DFT results

* villiaumite (NaF), at p = 8 GPa: GW (G0W0 from PBE) calculated E_g^dir 11.71 eV [measured: NaF (Fm-3m) at ambient pressure: band gap 11.5 eV (approximate)]
* kotoite (Mg₃B₂O₆), (010)-plane biaxial strain: -3%: GGA-PBEsol directional harmonic mean hole mass ⟨1/m_h*⟩⁻¹ 3.247 m_0, energy difference ΔE with respect to the unstrained lattice 18.37 meV/atom, average in-plane stress (tensile positive) -10.61 GPa
* Ti₄GaC₂Bi in P6̄m2, under uniaxial strain of +1.5% in the [0001] direction: GGA-PBEsol density of electronic states g(E) within roughly 0.2 eV on either side of the Fermi level 0.484 states/eV per atom
* Cd₄HgS₅ in Imm2: GGA-PBEsol (remark: doubtful) total (electronic + ionic) dielectric constant 11.9
* hcp Mg in P63/mmc, +1.5% uniaxial strain along [11-20]: GGA-PBEsol ⟨ε_⊥⟩ -0.788 %
* GaAlN₂ in P3m1: MACE-MPA-0 (machine-learned potential) (remark: without LO-TO splitting) highest optical phonon frequency at Γ 698 cm^-1
* GeSe, sheet, +1% biaxial strain in its plane: r²SCAN (remark: doubtful) electron affinity 3.32 eV
* Sc2GaAlO6 in R3: SevenNet-l3i5 (machine-learned potential) (remark: without LO-TO splitting) highest optical phonon frequency at Γ 662 cm^-1
* BaSrTi₂O₆ in P4mm, (001)-plane biaxial strain: +3%: PBE0 calculated E_g^dir 4.118 eV [measured: BaSrTi2O6 (alloy, Pm-3m): smallest direct gap 3.96 eV (film, optical transmittance)]
* AlGa₃B₄N₄P₄ in P6̄m2: PBE+D3(BJ) (remark: doubtful: the gap is so narrow that the bands may be inverted) directional harmonic mean hole mass ⟨1/m_h*⟩⁻¹ 0.228 m_0
* TaRuO₄ in P2₁/c: GGA-PBE V/N 10.4 Å³ per atom
* TiMoN₂ in P6̄m2, ordered P6̄m2 structure with 12% unlike-atom pairs: GGA-PBE length of lattice vector a 2.882 Å, unit cell dimension c 11.05 Å, density 7.178 g cm⁻³, mean nearest-neighbour (NN) spacing 2.152 Å
* Li₂WO₃ in C2/c, lattice fixed to that of Li₂CrO₃: GGA-PBEsol density of electronic states g(E) within roughly 0.4 eV on either side of the Fermi level 0.247 states/eV per atom
* L12 Fe₃Ni in Pm3̄m: r²SCAN density of electronic states g(E) within roughly 0.2 eV on either side of the Fermi level 1.004 states/eV per atom, ⟨v_F⟩ 3.159 10⁵ m/s, spin polarization near the Fermi level -75.30 %, largest local magnetic moment (spin contribution) 2.878 μB
* NiSnI6 in R3: mBJ magnetic moment 0.25 μB/atom
* TaHf₂NbSi₄ in Pmmm: PET-OMat-S (machine-learned potential) V/N 16.8 Å³ per atom
* Mg4Zn3O7 in R-3m: GGA-PBE V/N 9.9 Å³ per atom
* moschelite (HgI) in I4/mmm, at p = 2 GPa: LDA directional harmonic mean hole mass ⟨1/m_h*⟩⁻¹ 0.361 m_0
* Ga₆AlSb₇ in Imm2, at p = 6 GPa: r²SCAN length of lattice vector a 4.220 Å, lattice constant b 29.50 Å, unit cell dimension c 5.951 Å, density 5.817 g cm⁻³, mean nearest-neighbour (NN) spacing 2.578 Å, shortest Al–X distance (X in the first shell) 2.591 Å
* SrCd₂Ag in P4/mmm: GGA-PBEsol density 7.293 g cm⁻³, mean nearest-neighbour (NN) spacing 3.042 Å, length of lattice vector a 3.535 Å, unit cell dimension c 7.660 Å, mean distance between the cadmium site and the 13 closest atoms 3.267 Å
* MgZn3O4 in Cm, -1% uniaxial strain along [001]: GGA-PBE directional harmonic mean hole mass ⟨1/m_h*⟩⁻¹ 0.657 m_0, energy difference ΔE with respect to the unstrained lattice 0.443 meV/atom, uniaxial stress (tension positive) -1.141 GPa
* B8 MgTe, at p = 3 GPa: LDA V/N 24.6 Å³ per atom [measured: MgTe (P63mc) at ambient pressure: volume 33.00 Å³/atom (diffraction)]
* ZrGeSi2O8 in I-4, +1.5% biaxial strain in the (001) plane: GGA-PBEsol m_e* 0.41 m_0
* TaWCSi in R3m: LDA density of electronic states g(E) within roughly 0.2 eV on either side of the Fermi level 0.735 states/eV per atom, ⟨v_F⟩ 4.130 10⁵ m/s